Computed values

ordered In₀.₂₅Ga₀.₂₅Al₀.₅P (I4̄2m, #121), (100) surface plane, film thickness 11.1 Å by HSE12 => E_vac − E_CBM 3.8 eV
Ru₃PtGa₄ (R3̄m, #166), neutral vacant Ru site (14-fold site), 32-site supercell, all Δμ = 0 relative to the elemental phases by HSE (remark: doubtful: it includes the strain energy of another functional's geometry) => formation energy E_f 1.2 eV
NaFe₂BiO₆ (R3, #146), neutral vacant Na site, simulation box of 40 atoms by PBEsol+DMFT => largest paramagnetic-state d-shell local moment at long times 3.949 μB, maximum equal-time d-shell moment 4.085 μB
Hf2TiGe2 (P4/mbm) by GGA-PBEsol => V/N 18 Å3/atom
La3CdAlS7 (P63) by r2SCAN+SOC => computed largest eigenvalue gap in the neighborhood of the Fermi level 2.716 eV, computed occupied-unoccupied gap 2.716 eV
Si5C3 (I-42m), neutral C vacancy (site 1 of 2), 40-atom cell by r2SCAN+D3(BJ) => total magnetic moment per cell 2 μB, highest spin magnetic moment among all atomic sites 0.093 μB
SrTl₃ (Pm3̄m, #221), (111) surface plane, film thickness 14.1 Å by GGA-PBEsol => E_vac − E_F 3.3 eV
Y₂CdGe₂ (P4/mbm, #127) by HSE => density of states within about 0.4 eV of the Fermi energy 0.235 states/eV per atom
Hf3NbMo2N6 (R3), W substituting for Nb, 1 in 4 by r²SCAN => density of states within about 0.4 eV of the Fermi energy 0.252 states/eV per atom
Ca₃Mg₇Zn₂ (R3̄m, #166), Ag dopant on a Zn site, on 1 of 8 sublattice sites by HSE (remark: doubtful: it includes the strain energy of another functional's geometry) => substitution energy -0.2 eV
TlSe-type InGaTe2 (I4/mcm) by HSE => computed minimum direct energy gap 0.229 eV
BaAg2BSe4 (I-42m), (100) surface, 6.8 Å film by HISS => density of states within about 0.2 eV of the Fermi energy 0.266 states/eV per atom
MgHfPd₂ (Fm3̄m, #225) by GGA-PBEsol => density of states within about 0.4 eV of the Fermi energy 0.595 states/eV per atom
VMoO₅ (P4/n, #85) by HSE => highest spin magnetic moment among all atomic sites 0.970 μB [experimental value: ordered moment 0.41 μB (for V, 2 K, neutron powder diffraction)]
Sn₃GeSi₂ (Cm, #8), (010) surface plane, 4.2 Å film with H-terminated surfaces by PET-OMat-S (machine-learned potential) => surface formation energy with respect to the bulk and H₂ molecules 0.212 J m⁻²
ordered Sr₁.₇₅Ca₀.₂₅Sb₀.₅As₀.₅ (C2, #5), intermediate pair by HSE12 (remark: doubtful: it includes the strain energy of another functional's geometry) => pair interaction energy (negative = attractive) -0.010 eV
Tc₂P₃, (100) thin film, about 10 Å thick, with arsenic in place of the outermost phosphorus by GGA-PBEsol => density of states within about 0.2 eV of the Fermi energy 0.625 states/eV per atom
Sr₃MgIn₂ (P4/mmm, #123), (110) surface plane, film thickness 11.5 Å by vdW-DF-cx => E_vac − E_F 1.9 eV
Cs₃HSe₂O₈ phase III, P dopant on an O site (site 2 of 3), x_P = 12.5% by HSE => lattice parameter along the a axis 10.95 Å, unit-cell parameter b 6.425 Å, unit-cell parameter c 9.272 Å, avg. dopant–NN distance 1.436 Å, atomic volume change ΔΩ/Ω_0 4.286 %
Sc₂CoIn (P4/mmm, #123), (110) surface plane, film thickness 6.7 Å by r²SCAN => E_vac − E_F 4.0 eV
Al₆As₅Sb (P3m1, #156), neutral As-on-Al antisite defect (site 4 of 6), 48-site supercell, all Δμ = 0 relative to the elemental phases by rev-vdW-DF2 (remark: doubtful: it includes the strain energy of another functional's geometry) => formation energy E_f 2.3 eV
Y₂MnSe₄ (Fd3̄m, #227) by GGA-PBEsol => highest spin magnetic moment among all atomic sites 4.262 μB
TiTaNb2C3 (R3m), (11-20) surface, 7.8 Å film by GGA-PBEsol => surface formation energy 3.6 J m⁻²
Sc₆FeSe₂ (P6̄2m, #189), (101̄0) surface plane, film thickness 12.7 Å by DFT-LDA => density of states within about 0.2 eV of the Fermi energy 1.027 states/eV per atom
ZnIr2Se4 (I41/amd), P substituting for Se, 1 in 16 by HSE (remark: doubtful: it includes the strain energy of another functional's geometry) => substitution energy 1.1 eV
TiRu₃RhAl₃ (P4mm, #99) by HSE (remark: doubtful: it includes the strain energy of another functional's geometry) => E_f -1.0 eV atom⁻¹
TiCr₂S₆ (C2/m, #12) by OFR2 => magnetic moment 0.5 μB/atom
LaFe₄Al₈ (C2/m, #12), Ga dopant on an Al site (10-fold site), on 1 of 16 sublattice sites by vdW-DF-C09 => density of states within about 0.4 eV of the Fermi energy 0.629 states/eV per atom, near-E_F spin polarization -32.81 %, total magnetic moment per cell 11.28 μB, highest spin magnetic moment among all atomic sites 1.494 μB
HC2N3 (Cmc21), (110) surface, 3.9 Å film by HSE12s => computed energy band gap 4.2 eV
Mg2CdY3Au2Ag (Amm2) by SCAN (remark: doubtful: it includes the strain energy of another functional's geometry) => enthalpy of mixing ΔH_mix from the P6̄2m end members Mg₃Y₃Au₂Ag and Cd₃Y₃Au₂Ag -11.79 meV atom⁻¹
ordered Sr₂ZnSb₀.₅P₁.₅ (Cm, #8) by r²SCAN => effective mass of electrons 0.64 mₑ
YPt₂Ga, (101̄0) thin film, thickness t ≈ 11 Å (ordered-cell indices), Au substitution at the outermost Pt sites by HSE => E_vac − E_F 3.6 eV